DFT results

vdW-DF-C09 predicts that MgZnTe₂ [Pmc2₁] has an atomic volume of 31.4 Å^3/atom. r²SCAN gives AsTaO4 [Cm] an atomic volume of 14.1 Å^3/atom. r²SCAN gives Sr₂Si₃Ge [Pmm2] an atomic volume of 24.2 Å^3/atom. HSE06+D3(BJ) predicts that Nb₂Se [P4/nmm] has an atomic volume of 17.3 Å^3/atom. Measurements on Nb2Se (C2/m) find a volume of 18.51 Å³/atom (diffraction). SevenNet-0 (machine-learned potential) predicts that Cr₄Te₅Se₃ [R3] has an atomic volume of 22.2 Å^3/atom. HSE06 predicts that BaLa₂ZnSe₅ [I4/mcm] has an atomic volume of 27.4 Å^3/atom. MACE-MPA-0 (machine-learned potential) gives gray tin (tin) an atomic volume of 35.8 Å^3/atom. Measurements on it find a volume of 34.19 Å³/atom (diffraction). r²SCAN gives HfRu2Si2 [I4/mmm] an atomic volume of 15.3 Å^3/atom. optB88-vdW predicts that Li₃LaSb₂ [P3̄m1] has an atomic volume of 23.3 Å^3/atom. SevenNet-0 (machine-learned potential) gives SnInSeS [R3m] an atomic volume of 28.5 Å^3/atom. PBEsol gives W₂CSi [Pmm2] an atomic volume of 12.9 Å^3/atom. PET-OMAD-S+D3(BJ) (machine-learned potential) predicts that KNaLi₂Be₄P₄ [C2/m] has an atomic volume of 15.1 Å^3/atom. HSE06 gives Hf3In2Al [P4/mmm] an atomic volume of 20.6 Å^3/atom. PBEsol gives CaMnSiCO₆ [R3] an atomic volume of 11.8 Å^3/atom. PBEsol gives HgTaPd [P4/nmm] an atomic volume of 17.7 Å^3/atom. LDA gives Cu₄SiGeSe₆ [Cm] an atomic volume of 20.4 Å^3/atom. PBEsol gives TaZrB₄ [P6/mmm] an atomic volume of 9.5 Å^3/atom. r²SCAN gives CaPtGeSi₂ [I4mm] an atomic volume of 18.4 Å^3/atom. LDA gives Ag2In2SeS3 [C2] (+1.5% biaxial strain in the (001) plane) an atomic volume of 24.3 Å^3/atom. PET-OMAD-S (machine-learned potential) gives CdZnPb₂As₄ [I4̄] an atomic volume of 27.8 Å^3/atom. optB88-vdW gives Y2SbTe [R-3m] an atomic volume of 29.6 Å^3/atom. HSE06 gives tetragonal silver indium selenide an atomic volume of 28.3 Å^3/atom. As measured, it has a volume of 27.27 Å³/atom (diffraction). MACE-MPA-0 (machine-learned potential) predicts that AlHfPd₂ [P4/mmm] has an atomic volume of 16.3 Å^3/atom. LDA predicts that LiHfRhPb [F4̄3m] has an atomic volume of 16.4 Å^3/atom.